Simulation summary

When SiO₂ (space group C2, no. 5) is calculated with LDA, the volume per atom is 13 Å3/atom. Experiment gives SiO2 (P3121) a volume of 12.62 Å³/atom (diffraction).

We ran PET-OMAD-S+D3(BJ) (machine-learned potential) on Hg₂Cl₃I (space group Pmm2, no. 25) and found that its max. Γ phonon freq. (computed cell) is 277.7 cm-1.

We ran HSE06 on RbO4Cl (space group I-42m) and found that its computed electronic band gap is 7.5 eV.

When Ca₃AlN₃ (space group P4/mmm, no. 123) (uniaxial strain ∥ [001]: -1%) is calculated with PBEsol, the wavenumber of the lowest-lying optical phonon at the Brillouin zone centre (negative if imaginary) is 118.8 cm-1.

When SrPbSSe (space group R3m) is calculated with PET-OMAD-S (machine-learned potential), the enthalpy of formation is -1.3 eV per atom.

We ran PBEsol on TaNiCu₂ (space group P4/mmm, no. 123) (constrained to the TaNiAl₂ lattice) and found that its ρλ perpendicular to the c-axis is 7.474 10⁻¹⁶ Ω m² and its c-axis resistivity–mean free path product is 11.44 10⁻¹⁶ Ω m².

We ran PBEsol on Al₂PAs (space group P3m1, no. 156) (uniaxial strain ∥ [0001]: +3%) and found that its computed electronic band gap is 1.4 eV.

When K2YBiS4 (space group P2/m) is calculated with LDA, the wavenumber of the lowest-lying optical phonon at the Brillouin zone centre (negative if imaginary) is 65.83 cm-1.

When Co₂NiCu₃Sn₆ (space group R-3, no. 148) (at a pressure of 8 GPa) is calculated with LDA, the near-Fermi-level density of states (DOS, window half-width ≈ 0.4 eV) is 0.535 states/eV per atom.

When CaClAt (space group P4/nmm, no. 129) is calculated with r2SCAN+D3(BJ), the volume per atom is 30 Å3/atom.

We ran rev-vdW-DF2 on AsSCl (space group P3m1, no. 156) and found that its enthalpy of formation is -0.5 eV per atom.

When Zr2CoSi2 (space group C2/m) (+1.6% uniaxial strain along [010], other dimensions held) is calculated with HISS, the computed electronic band gap is 0.0 eV.

When Hg₃Zn₅S₅Se₃ (space group P3m1, no. 156) ((0001) in-plane biaxial strain of +1.2%) is calculated with r2SCAN+rVV10, the E(ε) − E(0) is 2.192 meV/atom and the direction-averaged in-plane stress σ_ip (positive for tension) is 1.274 GPa.

When MgAgAl4 (space group C2/m) (+1.6% biaxial strain in the (001) plane) is calculated with SCAN, the near-Fermi-level density of states (DOS, window half-width ≈ 0.2 eV) is 0.357 states/eV per atom.

We ran HSE06 on ZnSe (space group P6₂22, no. 180) and found that its volume per atom is 21 Å3/atom. Measurements on ZnSe (F-43m) find a volume of 22.76 Å³/atom (diffraction).

We ran r2SCAN+D4 on PS₂ (space group C2, no. 5) and found that its volume per atom is 23 Å3/atom.